Simulation summary

1. Tl4BS3Br (Cm): DFT (PBEsol) density 6.88 g/cc
2. GaMgLi (P-62m, #189), wavelength: 350, thickness: 10: PBEsol, for the best-conducting or the mean polarisation first plasmon energy E_p (best-conducting or mean polarisation) 12.15 eV
3. NbLi3S4 (P-43m, #215): an independent-particle absorption spectrum (r²SCAN, shifted to HSE06's gap) Δn at 589 nm 0.000, index of refraction at 589 nm 2.35, theoretical energy of the absorption threshold above the fundamental gap 0.33 eV
4. TlSe-type thallium indium diselenide: r²SCAN, of the electrons alone, at long wavelengths birefringence δ 0.151, refractive index (RI) 2.905 [observed: refractive index 2.99 (at 1150 nm, in the basal plane, Sellmeier fit to earlier ellipsometry data)]